Calculated properties

According to MACE-MPA-0 (machine-learned potential), the (100) surface plane of RhNiAs (space group P4/nmm, tetragonal) (7.1 Å film) has a γ_surf of 1.3 J m-2.
At the vdW-DF level, a neutral Mo vacancy (site 1 of 3) in Mo2SeTe3 (space group P-6m2) (36-atom cell) (remark: doubtful) shows a total spin moment per cell of 0.373 μB and a maximum atom-resolved spin moment of 0.054 μB.
At the PBE+D3(BJ) level, WVS2Te2 (space group P3m1, trigonal) shows an a of 3.325 angstrom and a length of lattice vector c of 12.60 angstrom.
Experimentally, bulk Cd2P3I (C2/c) has a band gap of 1.74 eV (powder). At the r²SCAN+rVV10 level, the (001) surface of Cd2P3I (space group C2/c) (14.7 Å film) (remark: doubtful: a missing or small moment may come from starting with too little spin, or none) shows a calculated E_gap of 0.0 eV.
At the PBEsol level, a neutral H interstitial in rutile VO2 (space group P42/mnm) (24-atom cell) shows a largest displacement of a host atom of 0.223 angstrom.
At the BLYP level, a neutral O self-interstitial in Mn2ZrTiO6 (space group R3, rhombohedral) (40-atom cell) shows a total spin moment per cell of 0.000 μB and a maximum atom-resolved spin moment of 4.421 μB.
At the PBEsol level, Cs4HfZrI8Br4 (space group C2/m, monoclinic) shows an atomic volume of 40 A^3/atom.
According to r²SCAN+D3(BJ), Ga3Al3AsP2Sb3 (space group P31m, trigonal) (remark: doubtful: it includes the strain energy of another functional's geometry) has a ΔH_mix relative to GaAlAsSb (P3m1) and GaAlPSb (P3m1) of -1.242 meV per atom.
At the optB86b-vdW level, Ru2Co4PtGe2Si2 (space group P3m1, trigonal) (remark: doubtful: it includes the strain energy of another functional's geometry) shows a ΔH_mix relative to Ru2Co5Ge2Si2 (P3m1) and Ru2Pt5Ge2Si2 (P3m1) of -32.64 meV per atom.
According to PBE, a neutral Se vacancy in Na2SeO4 (space group Fddd, orthorhombic) (28-atom cell) has a total spin moment per cell of 6 μB and a maximum atom-resolved spin moment of 1.225 μB.
According to r2SCAN, the (11-20) surface of Si2GeSn (space group P3m1) (6.1 Å film, hydrogen-capped) has a calculated E_gap of 2.1 eV.
According to r²SCAN+rVV10, an isolated sheet of GeSb2Se2Te2 (space group Cm, monoclinic) (2 layers) (remark: doubtful) has a workfunction of 6.1 eV.
According to r2SCAN, Si substituting for Ga (site 2 of 2) in GaAlAs2 (space group P1) (1 in 8) has an a of 4.033 angstrom, a unit-cell edge length b of 6.920 angstrom, a length of lattice vector c of 6.929 angstrom, a ⟨dNN⟩ (dopant site, 4-fold coordination) of 2.400 angstrom and a volume change per atom of -0.030 %.
Experiment gives ZrOS (cubic, P213) a density of 4.87 g/cm³. According to r2SCAN, tetragonal ZrOS (space group P4/nmm) has an a of 3.601 angstrom, a length of lattice vector c of 6.376 angstrom, a density ρ of 5.596 g/cm^3, an average nearest-neighbor distance of 2.381 angstrom and a shortest interatomic contact of 2.191 angstrom.
According to PET-OMat-S (machine-learned potential), a neutral N vacancy (next to 2 Sc and 4 Y) in Y2Sc3N5 (space group C2/m, monoclinic) (30-atom cell, from the pure elements) has an energy of formation of 3.3 eV.
According to PBEsol, the (0001) surface plane of A-type Sc2O3 (22.2 Å film) has an ionisation energy of 6.9 eV.
At the PBE+D4 level, the (110) surface plane of diaspore (HAlO2) (space group Pnma, orthorhombic) (5.5 Å film) (remark: doubtful: the cells may differ in a second way, such as a distortion that only some of them made, so their differences needn't come from the stated change) shows an ionisation energy of 6.9 eV.
At the r2SCAN level, the (100) surface of Mo3B2 (space group P4/mbm) (12.1 Å film) (remark: doubtful: it includes the strain energy of another functional's geometry) shows a γ_surf of 3.2 J m-2.
According to PBE+D3(BJ), a sheet of 1T-PtSe2 (space group P-3m1) (3 layers) (remark: doubtful) has an average DOS within approximately ±0.2 eV of the Fermi level of 0.173 states/eV per atom.
According to PBEsol, the (100) surface plane of ZrTiO4 (space group I-4m2, tetragonal) (7.8 Å film) has an average nearest-neighbor distance of 1.902 angstrom, a geometric slab thickness excluding atomic radii of 6.621 angstrom and a shortest interatomic contact of 1.761 angstrom.
At the PBE+D3 level, the (010) surface plane of Ga2AlAs3 (space group Imm2, orthorhombic) (12.2 Å film) (remark: doubtful: it includes the strain energy of another functional's geometry) shows a γ_surf of 0.7 J m-2.
According to r2SCAN, Cd substituting for Al (site 3 of 6) in GaAl6P7 (space group Cm, monoclinic) (1 in 18) (remark: doubtful) has an energy of substitution of 2.3 eV.
According to PET-OMat-S (machine-learned potential), the (110) surface of WMoGeSi3 (space group P4mm) (4.6 Å film) has a γ_surf of 1.8 J m-2.
At the r2SCAN level, a (11-20) film of MoB2 (about 11 Å thick) shows an average DOS within approximately ±0.2 eV of the Fermi level of 0.472 states/eV per atom.
At the rVV10 level, Sn3GeO4 (space group I4mm, tetragonal) (remark: doubtful: the cell and its end members may not have kept one structure) shows a ΔH_mix relative to SnO (P4/nmm) and GeO (P4/nmm) of 6.036 meV per atom.
At the PBEsol level, In4ScAlAs5N (space group P3m1, trigonal) shows a formation enthalpy of -0.2 eV per atom.
According to PBEsol, the (010) surface plane of GaAlB2N4 (space group Cm, monoclinic) (5.7 Å film) has an ionisation energy of 5.4 eV.
At the WC level, the (001) surface of rock-salt AlAs (space group Fm-3m) (13.1 Å film) (remark: doubtful: it includes the strain energy of another functional's geometry) shows a γ_surf of 0.5 J m-2.
At the PET-OMAD-S (machine-learned potential) level, InGaAsSb (space group R3m, rhombohedral) shows an atomic volume of 29 A^3/atom.
At the PBEsol level, N substituting for O (site 2 of 5) in W3ReO12 (space group P4/mmm, tetragonal) (1 in 24) (remark: doubtful: the average over energy may be far from the value at the Fermi level itself, and can even change the other way) shows an average DOS within approximately ±0.4 eV of the Fermi level of 0.152 states/eV per atom.
Measurements on Fe (Im-3m) find an ordered moment of 2.18 μB (for Fe, net of 3d and 4s parts, neutron diffraction). According to PBEsol, bcc Fe has a total spin moment per cell of 33.25 μB and a maximum atom-resolved spin moment of 2.103 μB.
At the PBE level, AlGa3O6 (space group R3, rhombohedral) shows an ε(0) of 15.